{"formula": "Sr2B6O11", "sg": "C2", "xc": "PBE", "average volume per atom [Å3/atom]": 11.5}
{"formula": "Sr(OH)2", "sg": "Pnma", "xc": "PBE", "average volume per atom [Å3/atom]": 12.1}
{"formula": "As3SbSe6", "sg": "P1", "xc": "r2SCAN+D4", "average volume per atom [Å3/atom]": 27.3}
{"formula": "FeMg2O6W", "sg": "R32", "xc": "r2SCAN+U", "average volume per atom [Å3/atom]": 10.8}
{"formula": "KPdTaSe3", "sg": "Cmcm", "xc": "optB86b-vdW", "average volume per atom [Å3/atom]": 22.6}
{"formula": "CsGaLa2O5", "sg": "I4/mcm", "xc": "HSE06", "average volume per atom [Å3/atom]": 15.8}
{"formula": "FeMnSb", "sg": "P4/nmm", "xc": "r2SCAN+rVV10", "average volume per atom [Å3/atom]": 17.3}
{"formula": "Br6ClCs2Sb", "sg": "Fm-3m", "xc": "HSEsol", "average volume per atom [Å3/atom]": 35.8}
{"formula": "Mn2Se4Zn", "sg": "Fd-3m", "xc": "r2SCAN", "average volume per atom [Å3/atom]": 21.6}
{"formula": "Al2Li", "sg": "Fd-3m", "xc": "r2SCAN", "average volume per atom [Å3/atom]": 18.3}
{"formula": "AuRbTe", "sg": "Pmma", "xc": "r2SCAN", "average volume per atom [Å3/atom]": 37.1, "measured": "volume 36.20 Å³/atom (diffraction)"}
{"formula": "K3O4Ru", "sg": "P-1", "xc": "r2SCAN", "average volume per atom [Å3/atom]": 17.1}
{"formula": "Ca (calcium)", "sg": "I4/mmm", "xc": "r2SCAN", "average volume per atom [Å3/atom]": 43.3, "measured": "Ca (Fm-3m): volume 43.63 Å³/atom (299 K, diffraction)"}
{"formula": "AsSSe", "sg": "P3_121", "xc": "r2SCAN", "average volume per atom [Å3/atom]": 30.1}
{"formula": "Mn3O8Pb2", "sg": "C2/m", "xc": "r2SCAN+U", "average volume per atom [Å3/atom]": 13.3}
{"formula": "IK2ORb", "sg": "P4/mmm", "xc": "r2SCAN", "average volume per atom [Å3/atom]": 31.4}
{"formula": "Al6CeCo3", "sg": "Pmma", "xc": "r2SCAN", "average volume per atom [Å3/atom]": 15.1}
{"formula": "O4STeZr3", "sg": "I4mm", "xc": "r2SCAN+rVV10", "average volume per atom [Å3/atom]": 15.2}
{"formula": "Ta2C (tantalum hemicarbide)", "sg": "Pnnm", "xc": "PBE", "average volume per atom [Å3/atom]": 13.9, "measured": "Ta2C (P-3m1): volume 13.77 Å³/atom (293 K, diffraction)"}
{"formula": "AsIrTe", "sg": "P2_13", "xc": "r2SCAN+rVV10", "average volume per atom [Å3/atom]": 19.7}
{"formula": "F7Gd2Rb", "sg": "Cmmm", "xc": "PBE", "average volume per atom [Å3/atom]": 18.8}
{"formula": "LiPSi", "sg": "Imm2", "xc": "HSEsol", "average volume per atom [Å3/atom]": 17.5}
{"formula": "KCrCl3", "sg": "Pnma", "xc": "r2SCAN+U", "average volume per atom [Å3/atom]": 24.7}
{"formula": "RbN3 (rubidium azide)", "sg": "R-3m", "xc": "r2SCAN", "average volume per atom [Å3/atom]": 23.6}
{"formula": "FeCrO4", "sg": "I-4", "xc": "r2SCAN+U", "average volume per atom [Å3/atom]": 18.6}
{"formula": "AgK3Te5", "sg": "P2/m", "xc": "r2SCAN+rVV10", "average volume per atom [Å3/atom]": 36.7}
{"formula": "FeLiO5P", "sg": "Cmme", "xc": "r2SCAN+U", "average volume per atom [Å3/atom]": 10.7}
{"formula": "Cr7Na8O16W", "sg": "P2/m", "xc": "r2SCAN+U", "average volume per atom [Å3/atom]": 10.4}
{"formula": "Br6MoRb2", "sg": "I4/mmm", "xc": "r2SCAN", "average volume per atom [Å3/atom]": 33.2}
{"formula": "CaMnO6Tc2", "sg": "R3", "xc": "r2SCAN+U", "average volume per atom [Å3/atom]": 11.4}
{"formula": "As4CoCr2Ni", "sg": "Pmna", "xc": "PBE", "average volume per atom [Å3/atom]": 15.0}
{"formula": "ZrV2O7 (zirconium vanadate)", "sg": "P6_3/mmc", "xc": "r2SCAN", "average volume per atom [Å3/atom]": 19.8}